We ran GGA-PBEsol on V<sub>In</sub><sup>0</sup> (site 5 of 7) in ordered In<sub>0.875</sub>Ga<sub>0.125</sub>P<sub>0.875</sub>As<sub>0.125</sub> (Pm, no. 6) (32-atom supercell, referenced to the pure elements) (remark: doubtful) and found that its formation energy is 3.8 eV.
When the (10-10) surface of Fe7GaAl4 (P-3m1) (10.5 Å film) is calculated with mBEEF, the work function is 4.5 eV.
We ran r²SCAN on the GaNi<sub>8</sub>Pt<sub>2</sub>(100) surface (C2/m, no. 12) (thickness t = 12.3 Å) and found that its D(E) averaged from about 0.2 eV below to about 0.2 eV above E<sub>F</sub> is 0.927 states/eV per atom, its electron spin polarization in an energy window around E<sub>F</sub> is -60.08 % and its max. atomic spin moment m<sub>s</sub> is 0.769 Bohr magnetons.
When the CdPb<sub>2</sub>STe<sub>2</sub>(10-10) surface (P-3m1, no. 164) (thickness t = 11.3 Å) is calculated with MS1, the CBM depth below vacuum is 4.2 eV.
We ran HSE06 on parahibbingite (H<sub>3</sub>Fe<sub>2</sub>O<sub>3</sub>Cl) and found that its theoretical E<sub>LUMO</sub> − E<sub>HOMO</sub> is 3.053 eV and its max. atomic spin moment m<sub>s</sub> is 3.695 Bohr magnetons.
We ran GGA-PBEsol on the (110) surface of Ni2AgCuIn8 (P422) (9.3 Å film) and found that its work function is 4.5 eV.
When Ga<sub>Pd</sub><sup>0</sup> in GaPd<sub>2</sub>Sc<sub>2</sub> (Immm, no. 71) (calculated in a cell of 30 atoms) is calculated with r²SCAN, the D(E) averaged from about 0.4 eV below to about 0.4 eV above E<sub>F</sub> is 0.626 states/eV per atom.
When the SnHgTl<sub>2</sub>Te<sub>4</sub>(100) surface (I-42m, no. 121) (thickness t = 4.2 Å) is calculated with r²SCAN, the theoretical E<sub>gap</sub> is 0.8 eV.
When a (110) film of Sr2Cu (about 8 Å thick, with Au for the outermost Cu) is calculated with r²SCAN, the work function is 2.6 eV.
We ran r²SCAN on a neutral P monovacancy (next to 3 Cu) in strontium cobalt copper phosphide Sr2CoCuP2 (P-6m2, #187) (supercell size: 24 atoms) and found that its average displacement of first-nearest-neighbor atoms away from the defect site is 0.287 Å and its displacement d<sub>max</sub> of the most displaced host atom is 0.287 Å.
We ran GGA-PBEsol on the (100) surface of V8Ir (I4/mmm) (13.3 Å film) and found that its work function is 4.1 eV.
When FeAsO<sub>4</sub> (iron(III) arsenate) (P-1, no. 2) is calculated with DD-r²SCANH, the theoretical maximum bandgap in the neighbourhood of the Fermi energy is 4.919 eV, the theoretical E<sub>LUMO</sub> − E<sub>HOMO</sub> is 4.919 eV and the max. atomic spin moment m<sub>s</sub> is 4.121 Bohr magnetons. Measurements on FeAsO4 (P21/c) find an ordered moment of 4.01 μB (for Fe, 4.2 K, time-of-flight neutron powder diffraction).
When TaTi<sub>2</sub>C<sub>2</sub>N (P-3m1, no. 164) is calculated with GGA-PBEsol, the D(E) averaged from about 0.2 eV below to about 0.2 eV above E<sub>F</sub> is 0.343 states/eV per atom.
We ran SOGGA on a sheet of V2Se3 (C2/m) (1 layer) (remark: doubtful: it includes the strain energy of another functional's geometry) and found that its heat of formation is -0.7 eV/atom.
When Cs<sub>3</sub>TeO<sub>3</sub>F<sub>3</sub> (R3, no. 146) is calculated with HSEsol, the theoretical maximum bandgap in the neighbourhood of the Fermi energy is 5.012 eV and the theoretical E<sub>LUMO</sub> − E<sub>HOMO</sub> is 5.012 eV.
We ran r²SCAN on the ordered Sr<sub>2.5</sub>Ca<sub>0.5</sub>Zn<sub>2</sub>(101) surface (P4/mmm, no. 123) (thickness t = 11.3 Å) and found that its work function is 3.0 eV.
When the SnInZr(001) surface (Cmcm, no. 63) (thickness t = 8.3 Å) is calculated with r²SCAN+SOC, the theoretical E<sub>gap</sub> is 0.0 eV.
We ran r²SCAN on Sn<sub>2</sub>PbSSe<sub>2</sub> (Fmmm, no. 69) and found that its cell volume per atom is 27 Å^3/atom.
When Sr<sub>Ca</sub> in Al<sub>4</sub>MgCa (F-43m, no. 216) (1 of 8 replaced) is calculated with r²SCAN, the substitutional energy is 0.4 eV.
We ran r²SCAN on GaZn<sub>2</sub>AgSe<sub>4</sub> (Fmm2, no. 42) and found that its electron band mass is 0.11 m_e.
We ran r²SCAN on L12 Fe<sub>3</sub>Ge and found that its D(E) averaged from about 0.4 eV below to about 0.4 eV above E<sub>F</sub> is 0.459 states/eV per atom, its electron spin polarization in an energy window around E<sub>F</sub> is -3.85 % and its max. atomic spin moment m<sub>s</sub> is 2.745 Bohr magnetons. Experimentally, it has an ordered moment of 2.2 μB (for Fe, magnetization and Mossbauer spectroscopy).
We ran AM05 on Ba3YHf2O9 (P-3m1) and found that its D(E) averaged from about 0.4 eV below to about 0.4 eV above E<sub>F</sub> is 0.664 states/eV per atom.
We ran LDA on the (100) surface of ZrMoO4 (Cmmm) (13.4 Å film) (remark: doubtful: a missing or small moment may come from starting with too little spin, or none) and found that its D(E) averaged from about 0.2 eV below to about 0.2 eV above E<sub>F</sub> is 0.811 states/eV per atom and its max. atomic spin moment m<sub>s</sub> is 0.000 Bohr magnetons.
When the Sn<sub>2</sub>Pb<sub>3</sub>SeTe<sub>4</sub>(001) surface (I4/mmm, no. 139) (thickness t = 15.8 Å) is calculated with HSE06, the theoretical minimum direct band gap is 0.690 eV.